DFT results

## Sr4As2O (space group #139)
r2SCAN results
length of lattice vector a: 4.857 Å
unit-cell edge length c: 16.36 Å
mass density: 4.442 g/cm^3
average nearest-neighbor distance: 2.743 Å
mean bond length at the Sr site for 2-fold coordination: 2.703 Å
experimental value: a = 4.831 Å

## NbNBr, sheet, two layers, parallel, Br over Nb
LDA results
remark: doubtful
work function Φ: 5.1 eV

## MnNF (space group #65)
PBEsol+U results
net magnetization: 1.0 μ_B/atom

## ZnPbHg2S2Te2 (space group P3m1), 3 + 3 superlattice
r2SCAN results
mass density: 6.705 g/cm^3
average nearest-neighbor distance: 2.635 Å
length of lattice vector a: 4.290 Å
unit-cell edge length c: 46.28 Å
average nearest-neighbor distance for zinc atoms: 2.361 Å
average nearest-neighbor distance for lead atoms: 3.030 Å